Computed values

HfC [P6$_{3}$mc]; SevenNet-l3i5 (machine-learned potential); volume 14.8 Å³ per atom
InGe [I-4m2]; PET-OMAD-S (machine-learned potential); volume 22.1 Å³ per atom
BaCaMg$_{4}$P$_{4}$ [P2/m]; PBE+D3; volume 23.1 Å³ per atom
ordered Cd$_{0.5}$Zn$_{0.5}$O [R3m]; PBE; volume 14.6 Å³ per atom
Tl4Ga4Se6TeS [Amm2]; PET-MAD-S 1.6 (machine-learned potential); volume 27.0 Å³ per atom
MgMnOSe [Pm]; PBE; volume 15.4 Å³ per atom
polar orthorhombic ZrO$_{2}$; CHGNet 0.3.0 (machine-learned potential); volume 11.8 Å³ per atom [experiment: volume 11.28 Å³/atom (diffraction)]
PtS$_{2}$ [P$\bar{3}$m1]; GFN1-xTB (tight binding); volume 16.1 Å³ per atom [experiment: volume 18.26 Å³/atom (diffraction)]
3R-CuInO$_{2}$, +1.5% isotropic strain within the (0001) plane; r2SCAN; volume 14.0 Å³ per atom [experiment: unstrained CuInO2 (R-3m): volume 13.60 Å³/atom (diffraction)]
Nb3TiO8 [Cmmm], -3% uniaxial strain along [010]; MACE-MPA-0 (machine-learned potential); volume 11.7 Å³ per atom
InAl$_{2}$As$_{3}$ [P3m1]; PBE; volume 25.4 Å³ per atom
η-Cu2In [P63/mmc]; r2SCAN; volume 14.9 Å³ per atom
ordered HgS$_{0.5}$Te$_{0.5}$ [P4/nmm], 3 GPa; PET-MAD-S 1.6 (machine-learned potential); volume 24.1 Å³ per atom
Fe$_{3}$AuZn$_{2}$ [P$\bar{3}$m1]; SevenNet-l3i5 (machine-learned potential); volume 13.7 Å³ per atom
PtNiSi$_{2}$ [Pmn2$_{1}$], -1.6% isotropic strain within the (001) plane; PET-OMat-S (machine-learned potential); volume 13.6 Å³ per atom
Ga$_{3}$As$_{2}$N$_{5}$ [I$\bar{4}$m2]; PBEsol; volume 12.9 Å³ per atom
CdCuSn$_{2}$O$_{6}$ [R3]; PBEsol; volume 12.1 Å³ per atom
Mg3Al2O6 [R3m], -1.6% biaxial strain in the (0001) plane; rigid-ion Morse (force field); volume 10.3 Å³ per atom
TaNb$_{2}$N$_{3}$ [P$\bar{3}$m1], 7.5 GPa; MACE-MPA-0 (machine-learned potential) (remark: doubtful: it relaxed to a cell whose proportions differ from the given one's by over 8%); volume 10.8 Å³ per atom
Hf$_{2}$ZrGeO$_{8}$ [Amm2]; PBE; volume 11.2 Å³ per atom
Ta$_{3}$CN$_{2}$ [Amm2]; PET-OMat-S (machine-learned potential); volume 11.7 Å³ per atom
Ni$_{3}$Au [Pm$\bar{3}$m]; PBEsol; volume 12.1 Å³ per atom
ordered Ga$_{0.5}$Al$_{0.5}$Sb [P3m1]; PBE; volume 30.4 Å³ per atom
ZnS [P3m1]; PBEsol; volume 19.2 Å³ per atom [experiment: ZnS (4-layer polytype, P63mc): volume 19.81 Å³/atom (diffraction)]
FeAsS [P21/c], -2.25% biaxial strain in the (001) plane; r2SCAN; volume 13.7 Å³ per atom [experiment: unstrained FeAsS (P21/c): volume 14.62 Å³/atom (diffraction)]
In$_{4}$AlPAs$_{4}$ [Cm], -2% isotropic strain within the (010) plane; r2SCAN; volume 26.0 Å³ per atom
TaZrPt$_{2}$Te$_{8}$ [P2/m]; PET-MAD-S 1.6 (machine-learned potential) (remark: doubtful: it relaxed to a cell whose proportions differ from the given one's by over 8%); volume 29.2 Å³ per atom
ordered In$_{0.5}$Al$_{0.5}$N [P3m1]; LDA; volume 12.7 Å³ per atom
Nb$_{3}$Mo$_{3}$PtAl [R3]; PBEsol; volume 15.9 Å³ per atom
VMn$_{2}$Al$_{4}$ [Cmmm]; PBE; volume 14.4 Å³ per atom
Ce3ZrO8 [C2/c]; SevenNet-0+D3(BJ) (machine-learned potential); volume 12.9 Å³ per atom
Ca2Zn5O7 [R3m]; PBE; volume 13.9 Å³ per atom